Simulation summary

Au₃GeSb (P1̄) was studied in DFT (PBEsol) (remark: without LO-TO splitting), where its highest-frequency Γ mode without LO–TO splitting equals 190 cm^-1.
Pb₄CdSTe₄ (R3̄m) was studied in PET-OMAD-S (machine-learned potential), where its elastic constant C44 equals 27.03 GPa, its Poisson's ratio (Hill) equals 0.334, its longitudinal sound speed in the polycrystalline material equals 2.876 km s⁻¹, its speed of sound (shear waves, polycrystal) equals 1.435 km s⁻¹ and its Debye temperature from elastic constants equals 153.5 K.
Within r2SCAN+rVV10, a sheet of Bi₂SSeI₂ (Pm) (3L) is found to have a harmonic mean of the directional hole effective masses of 1.148 m_0.
ordered Ga₀.₂₅Al₀.₇₅N (Cc) was studied in HSE06 hybrid DFT, where its calculated widest gap in the density of states around E_F equals 4.489 eV and its calculated energy gap between occupied and unoccupied states equals 4.489 eV. Experimentally, Ga0.25Al0.75N (alloy, P63mc) has a band gap of 5.2 eV (film, doped, 295 K, photoluminescence).
Within r2SCAN meta-GGA, the (100) face of Sr₄BiTe₂Br (I4/mmm) (film 13.2 angstroms in thickness) is found to have a calculated bandgap of 1.4 eV.
Within DFT-LDA, a Ge dopant on an Al site in La₄AlSn₃ (Pmm2) (on 1 of 4 sublattice sites) (remark: doubtful: it includes the strain energy of another functional's geometry) is found to have a substitutional energy of -0.9 eV.
The (110) face of Ta₂Nb₂Mn (I4/mmm) (film 8.9 angstroms in thickness) was studied in r2SCAN meta-GGA, where its average DOS within approximately ±0.2 eV of the Fermi level equals 1.011 states/eV per atom.
Within r2SCAN meta-GGA, Ti4CoRu5Ir2Al4 (I4mm) (close pair) is found to have a cell parameter a of 6.033 angstrom, a unit-cell parameter c of 24.08 angstrom and a minimum distance between the two cobalt atoms of 2.970 angstrom.
Within r2SCAN meta-GGA, an As dopant on a Te site (site 1 of 2) in ordered HfSe₁.₅Te₀.₅ (P3m1) (on 1 of 8 sublattice sites) is found to have an average DOS within approximately ±0.4 eV of the Fermi level of 0.129 states/eV per atom.
A Ca dopant on a Sr site (14-fold site) in Sr₁₀Si₁₀O (C2/m) (on 1 of 20 sublattice sites) was studied in rev-vdW-DF2 (remark: doubtful: it includes the strain energy of another functional's geometry), where its substitutional energy equals -0.5 eV.
Within HSE06 hybrid DFT, TaNbMo₄P₆ (P6̄m2) is found to have an average DOS within approximately ±0.4 eV of the Fermi level of 0.361 states/eV per atom.
Within DFT (PBEsol), the (11-20) surface of BaSnO3 (R-3) (5.7 Å film) is found to have a specific surface energy of 0.7 J/m².